DFT results

Formula  Symmetry  Functional  Volume [Å³/atom]  experiment
HgV$_2$O$_6$  Pbcn, orthorhombic  r2SCAN+D4  11.3  HgV2O6 (Pbca): volume = 11.69 Å³/atom (293 K, diffraction)